Simulation summary

We ran r²SCAN on Be2TiO4 [Fdd2] and found that its cell volume per atom is 8.4 A^3/atom.
When Cs3Ag2Ge2Cl9 [Cm] is calculated with r²SCAN, the cell volume per atom is 30.4 A^3/atom.
We ran HSE on tetragonal HgLi₂SnTe₄ [#82] and found that its cell volume per atom is 33.5 A^3/atom.
We ran r²SCAN on monoclinic I₃NO₂Rb₄ [#5] and found that its cell volume per atom is 38.7 A^3/atom.
When cubic P₃Ru [#204] is calculated with r²SCAN, the cell volume per atom is 16.2 A^3/atom.
When trigonal LaTe₃Tl₂ [#164] is calculated with r2SCAN+rVV10, the cell volume per atom is 35.8 A^3/atom.
We ran optB86b-vdW on AsNS2F6 [C2/m] and found that its cell volume per atom is 15.8 A^3/atom.
When cubic CaH₆NaPd [#216] is calculated with r²SCAN, the cell volume per atom is 10.2 A^3/atom.
When tetragonal Ba₂Pt [#136] is calculated with rev-vdW-DF2, the cell volume per atom is 42.5 A^3/atom.
We ran r²SCAN on Dy2OS2 [Pnma] and found that its cell volume per atom is 19.8 A^3/atom. In the lab, it shows a volume of 19.77 Å³/atom (diffraction).
We ran GGA-PBE on orthorhombic Ag₃ITe [#25] and found that its cell volume per atom is 30.8 A^3/atom.
We ran r²SCAN on TiTa2 [P-3m1] and found that its cell volume per atom is 17.8 A^3/atom.
When cubic H₄Ni₃Rh [#221] is calculated with r²SCAN, the cell volume per atom is 6.8 A^3/atom.
When trigonal Br₄I₂Pb₃ [#164] is calculated with r2SCAN+rVV10, the cell volume per atom is 37.5 A^3/atom.
We ran r2SCAN+D4 on tetragonal ordered HgI₀.₅Cl₀.₅ [#107] and found that its cell volume per atom is 32.3 A^3/atom.
When ZrPtP [P-6m2] is calculated with r²SCAN, the cell volume per atom is 17.0 A^3/atom.
We ran r²SCAN on chalcopyrite beryllium silicon nitride and found that its cell volume per atom is 8.3 A^3/atom. In experiments on BeSiN2 (Pna21), the volume is 8.36 Å³/atom (diffraction).
We ran r²SCAN on antiperovskite Fe₃NPd and found that its cell volume per atom is 11.4 A^3/atom.
When trigonal F₂ITl₃ [#164] is calculated with r²SCAN, the cell volume per atom is 27.1 A^3/atom.
We ran r²SCAN on hexagonal CaIn₄P₄ [#186] (no spin) and found that its cell volume per atom is 25.3 A^3/atom.
We ran rev-vdW-DF2 on monoclinic silver selenite (Ag₂SeO₃) [#8] and found that its cell volume per atom is 15.8 A^3/atom. Experiment gives Ag2SeO3 (P21/c) a volume of 14.53 Å³/atom (diffraction).
When matlockite-type calcium hydride bromide is calculated with r²SCAN, the cell volume per atom is 20.2 A^3/atom. As measured, CaHBr (P4/nmm) has a volume of 19.62 Å³/atom (diffraction).
We ran HSE on tetragonal AlGaPd₂Ta₂ [#115] and found that its cell volume per atom is 17.9 A^3/atom.
When cubic B₂BaO₆Sn [#205] is calculated with r2SCAN+rVV10, the cell volume per atom is 11.7 A^3/atom.